Computed values

formula  space group  theory  remark  computed energy band gap [eV]  experiment
FeCoB2  Pmc21, No. 26  r2SCAN meta-GGA  -  0.00  -
BeCN2  Cmc21, No. 36  HSE06 hybrid DFT  -  1.97  -
BiSbS3  Pnma, No. 62  HSE06+D3  -  1.77  -
GeV2O4  Fd-3m, No. 227  r²SCAN+U  -  1.23  -
Ag7Mg3Co7Pt3Au6O26  R3, No. 146  r²SCAN+U  -  1.24  -
Tm15H4O15F11  P3m1, No. 156  HSE06 hybrid DFT  4f levels left out  3.87  -
LiCaMgPTe  P3m1, No. 156  r2SCAN meta-GGA  -  2.21  -
Sn3Te2Se  P3m1, No. 156  HSE06 hybrid DFT  -  0.20  -
Ag2HfO3  R3c, No. 161  HSE06 hybrid DFT  -  2.59  -
Li2NiIn2O5  C2/c  HSE06 hybrid DFT  -  3.19  -
Re2AgB3  P-3m1, No. 164  r²SCAN+rVV10  -  0.00  -
CdIn2GeN4  Pmn21  DD-r²SCANH with spin-orbit coupling  -  1.52  -
ordered Zr0.5Ti0.5O2  P21, No. 4  r²SCAN+rVV10  -  2.97  Zr0.5Ti0.5O2 (alloy, Pbcn): band gap = 3.65 eV (diffuse reflectance at room temperature)
NH4Na2Tl3Be2InAlF14  P1, No. 1  DD-RSH-CAM with spin-orbit coupling  -  6.38  -
ordered YW0.5Mo0.5B4  Pmc21, No. 26  r2SCAN meta-GGA  -  0.31  -
K3VO4  P213  r²SCAN+rVV10  -  4.50  -